Computed values

Crystal & Symmetry & Case & experimental value & Theory & Result \\
\hline
C4H10Cl2N10Zn & C2/c & - & volume 11.06 Å³/atom (120 K, diffraction) & PET-MAD-S 1.6+D3(BJ) (machine-learned potential) & volume per atom 11 Å³ per atom \\
triclinic C$_7$H$_6$N$_4$Te & P$\bar{1}$ & - & - & r2SCAN+D4 & lowest zone-center optical phonon frequency (negative if imaginary) 20.56 cm^-1; one-third of the trace of the high-frequency dielectric tensor 3.399; isotropically averaged refractive index n(λ → ∞) 1.844 \\
rhombohedral CuFeO$_3$ & R$\bar{3}$ & - & - & PBEsol+DMFT & largest lasting magnetic moment of any d shell in the paramagnetic regime 1.983 μB; maximum instantaneous local moment of a d shell 2.314 μB \\
WMn2Al & P4/mmm & - & - & rSCAN & calculated band gap 0.0 eV \\
hexagonal GaCoY$_3$S$_7$ & P6$_3$ & FM & - & DFT-PBEsol & total magnetic moment per atom 0.1 μB per atom \\
triclinic C$_2$H$_7$N$_3$O$_2$ & P$\bar{1}$ & -2.4% biaxial strain parallel to (010) & - & r2SCAN+D3(BJ) & strain energy per atom 0.947 meV per atom; average in-plane stress (tensile positive) -0.875 GPa \\
orthorhombic VTaSr$_4$N$_2$O$_6$ & Amm2 & - & - & DFT (r2SCAN) & absorption edge at α = 10 μm⁻¹ 2.679 eV; reflectance (589 nm) 19.84 %; index of refraction at 589 nm 2.591; imaginary part of the refractive index at 589 nm 0.183; index of refraction at 193 nm 1.984; imaginary part of the refractive index at 193 nm 1.158 \\
tetragonal AgRb$_5$O$_2$Te & P4/mmm & lattice fixed to that of Cs$_5$AgO$_2$Te & - & DFT (r2SCAN) & average nearest-neighbor distance 2.782 Å; mean bond length between the Rb site and its 2 nearest neighbours 2.993 Å \\
tetragonal Ga$_2$TlAg$_3$Se$_6$ & I$\bar{4}$ & - & - & PET-MAD-S 1.6 (machine-learned potential) & G$_{VRH}$ 15.66 GPa; polycrystalline Young's modulus (Hill) 42.65 GPa; stiffness matrix element C11 65.97 GPa; stiffness matrix element C12 45.80 GPa; stiffness matrix element C13 44.71 GPa; stiffness matrix element C33 59.99 GPa \\
BaSrCd4O6 & C2/m & - & - & evGW0@PBEsol & calculated band gap 1.8 eV \\
weberite-type NbLa$_3$O$_7$ & Pnma & -1.2% biaxial strain parallel to (100) & unstrained NbLa3O7 (Pnma): volume 14.94 Å³/atom (diffraction) & DFT-PBEsol & volume per atom 15 Å³ per atom \\
rhombohedral ZnGeO$_3$ & R$\bar{3}$c & lattice fixed to that of ZnSnO$_3$ & - & DFT (r2SCAN) & hole effective mass (harmonic mean over directions) 2.756 m₀ \\